Computed values

According to LDA, monoclinic AgCNS (at 8 GPa) has a volume per atom of 13 Å³ per atom. In the lab, AgCNS (C2/c) at ambient pressure shows a volume of 18.00 Å³/atom (293 K, diffraction).

According to r2SCAN, wurtzite ZnSe (P6_3mc) (+2% uniaxial strain along [1-100]) has a volume per atom of 23 Å³ per atom. When unstrained ZnSe (P63mc) is measured, the volume is 22.39 Å³/atom (diffraction).

At the HSE06 level, Co3Ni (P-6m2) shows a volume per atom of 11 Å³ per atom.

According to HSE06, LuScV2O8 (I-4m2) has a volume per atom of 12 Å³ per atom.

According to r2SCAN, InAlSb2 (P-4m2) (+2% biaxial strain in the (001) plane) has a volume per atom of 33 Å³ per atom.

According to PET-MAD-S 1.6 (machine-learned potential), MgPb3S3Se (R3m) has a volume per atom of 25 Å³ per atom.

According to SevenNet-0 (machine-learned potential), BaMn2NAs (I4mm) has a volume per atom of 17 Å³ per atom.

At the r2SCAN level, ZnTiF6 (Fm-3m) (-1.5% biaxial strain in the (001) plane) shows a volume per atom of 14 Å³ per atom.

At the rMS-RPBEl level, Ir2PtNi (I-4m2) (+1.5% biaxial strain in the (001) plane) shows a volume per atom of 14 Å³ per atom.

According to PBEsol, Mg2ScCu (F-43m) has a volume per atom of 18 Å³ per atom.

At the r2SCAN level, ScZrTaO6 (P42nm) shows a volume per atom of 12 Å³ per atom.

At the HSE06 level, In2Ag2SnSb (P4mm) shows a volume per atom of 24 Å³ per atom.

At the PBEsol level, Mg3HgS4 (Cmmm) shows a volume per atom of 18 Å³ per atom.

According to PBEsol, FrLuO2 (P6_3/mmc) has a volume per atom of 18 Å³ per atom.

According to PBEsol, MnPd5P (P4/mmm) has a volume per atom of 14 Å³ per atom.

At the PBEsol level, RbTl2NbSe4 (I-42m) shows a volume per atom of 31 Å³ per atom.